compound & space group & system & measured & functional & result \\
\hline
K$_2$Ag$_2$GeSe$_4$ & Fddd, #70 & - & K2Ag2GeSe4 (orthorhombic): band gap 2.0 eV & HSE & calculated direct band gap 2.10 eV; calculated band gap including spin-orbit coupling 2.02 eV \\
LaIn$_3$ & Pm$\bar{3}$m, #221 & - & - & r²SCAN & bulk modulus 55 GPa \\
FeGa2S4 & P-3m1 & - & volume 19.91 Å³/atom (diffraction) & r2SCAN+rVV10 & mean atomic volume 19.9 A^3/atom \\
Ti2V2C3 & R-3m & - & - & r2SCAN+rVV10 & E$_{form}$ -0.83 eV atom⁻¹ \\
Ti4Al & Imma & (012) surface & - & GGA-PBEsol & vacuum work function 3.92 eV \\
Cd11Zn4TaTe16 & Cm & - & - & r2SCAN+rVV10 & bulk modulus 44 GPa \\
La2Mn3ZnGe4 & P-4m2 & (102) surface & - & r²SCAN & specific surface energy 1.14 J/m2 \\
rock-salt lanthanum phosphide & Fm$\bar{3}$m, #225 & (100) slab & - & r²SCAN & ionization energy 3.83 eV \\